First-principles data

ordered Hg0.875Zn0.125Se0.375Te0.625 in R3m, no. 160 by PET-OMAD-S (machine-learned potential) => ΔEf -0.18 eV/atom
ordered Hf0.6Zr0.4N in R-3m, no. 166 by DFT-PBE => electronic density of states near the Fermi level (within about 0.2 eV) 0.334 states/eV per atom
ScBi2FeO6 in R3 by DFT-PBEsol => a-axis length 5.644 Å, lattice constant c 14.07 Å, calculated density 7.891 g/cc, nearest-neighbor distance averaged over all atoms 2.060 Å, shortest O–X distance (X in the first shell) 1.955 Å, d_max from O to its first coordination shell 2.484 Å
Nb2VN3 in P-6m2, +2.4% biaxial strain in the (0001) plane by optB88-vdW => electronic density of states near the Fermi level (within about 0.4 eV) 0.247 states/eV per atom
T1-phase NaNbO3 in Cmcm, no. 63 by DFT (LDA) => theoretical lowest direct band-gap energy E_dir 1.776 eV; vs observed: NaNbO3 (Pbcm): smallest direct gap 4.45 eV (295 K, spectroscopic ellipsometry)
NiFe in Pm-3m by EAM (force field) => atomic volume 10.8 Å³/atom; vs observed: NiFe (P4/mmm): volume 11.49 Å³/atom (diffraction)
Pd5CdAs in P4/mmm, no. 123, ε_[001] = -1.5%, uniaxial by DFT-PBE => electronic density of states near the Fermi level (within about 0.2 eV) 0.364 states/eV per atom, strain-induced change in total energy 1.232 meV per atom, applied uniaxial stress (σ > 0 for tension) -1.755 GPa
Fe2CO in R-3m, no. 166, nonmagnetic calculation by DFT-PBEsol (remark: doubtful: it includes the strain energy of another functional's geometry) => ΔE relative to the FM-initialized calculation 273.8 meV per Fe atom
WN in P6_3/mmc, no. 194 by DFT-PBEsol => atomic volume 10.0 Å³/atom; vs observed: WN (P-6m2): volume 10.23 Å³/atom (diffraction)
InGa2P3 in R3, no. 146 by DFT-PBEsol => calculated density 4.415 g/cc, nearest-neighbor distance averaged over all atoms 2.382 Å, a-axis length 6.817 Å, lattice constant c 19.47 Å, ⟨d⟩ from the P site to its 4 NNs 2.420 Å
HfMoO5 in Pmn21, at 2 GPa by DFT-PBE (remark: doubtful) => directionally averaged hole effective mass (harmonic mean) 3.649 m0
ordered In0.5Ga0.5S in P-3m1, no. 164, at the lattice parameters of InGaSe2 by PBE+D3(BJ) => theoretical bandgap 0.54 eV
Rh3Pb2S2 in R-3m, no. 166, at the lattice parameters of Rh3Pb2Se2 by DFT-r2SCAN => electronic density of states near the Fermi level (within about 0.2 eV) 0.420 states/eV per atom
Sc3CoB2C2 in Imm2, no. 44, +1% (010) biaxial strain, out-of-plane dimension fixed by DFT-PBEsol => nearest-neighbor distance averaged over all atoms 1.921 Å, shortest Co–X distance (X in the first shell) 2.065 Å, d_max from Co to its first coordination shell 2.083 Å
CuNi7 in Fm-3m, no. 225 by revPBE => total magnetic moment per atom 0.49 μ_B/atom
ordered ZnS0.6Se0.2Te0.2 in Imm2, no. 44, biaxial ε∥ = -1%, (001) plane by DFT-r2SCAN => theoretical lowest direct band-gap energy E_dir 1.654 eV
ordered ZnS0.875Se0.125 in P3m1, no. 156, at 20 GPa by HSE06@PBE => theoretical lowest direct band-gap energy E_dir 3.556 eV
WMoS4 in P-6m2 by SevenNet-0+D3(BJ) (machine-learned potential) (remark: without LO-TO splitting) => highest Γ-point phonon frequency 418 1/cm
ordered MoS1.5Se0.5, ultrathin sheet by DFT (LDA) (remark: doubtful) => ionization potential (IP) 5.79 eV
CsTlBrF2 in Imm2, no. 44 by PET-MAD-S 1.6 (machine-learned potential) => lowest optical phonon frequency at Γ (imaginary shown as negative) -42.24 1/cm
AgCuSn2 in P-3m1, no. 164 by DFT-PBEsol => ΔEf -0.04 eV/atom
HfNbTi2O8 in Cmmm, no. 65 by DFT-PBE => theoretical bandgap 0.00 eV
rock-salt TiN in Fm-3m, +1.5% uniaxial strain along [111], other dimensions held by PET-MAD-S 1.6 (machine-learned potential) => strain-induced change in total energy 2.603 meV per atom, applied uniaxial stress (σ > 0 for tension) 5.894 GPa
ordered Hg0.75Zn0.25Se0.5Te0.25S0.25 in Pm, no. 6, biaxial ε∥ = -1%, (001) plane by DFT-PBEsol => a-axis length 7.326 Å, b-axis length 4.232 Å, lattice constant c 7.495 Å, calculated density 7.456 g/cc, nearest-neighbor distance averaged over all atoms 2.538 Å, shortest Te–X distance (X in the first shell) 2.735 Å